Simulation summary

Experiment gives MgTe (phase not stated) a band gap of 3.5 eV (approximate). According to WC, MgTe [Fm-3m] has a computed band gap of 0.48 eV.

According to AM05, trigonal Ta2VSi3C6 [P3m1] has a computed band gap of 0.00 eV.

In experiments on unstrained PbBr2 (Pnma), the band gap is 4.23 eV (from exciton spectrum). According to rev-vdW-DF2, PbBr2 [Cmce] (-0.5% biaxial strain in the (001) plane) has a computed band gap of 2.41 eV.

Experimentally, unstrained ScPb2NbO6 (alloy, Pm-3m) has a band gap of 3.2 eV (optical absorption edge). According to LAK, ScPb2NbO6 [Amm2] (-2% biaxial strain in the (001) plane) has a computed band gap of 3.12 eV.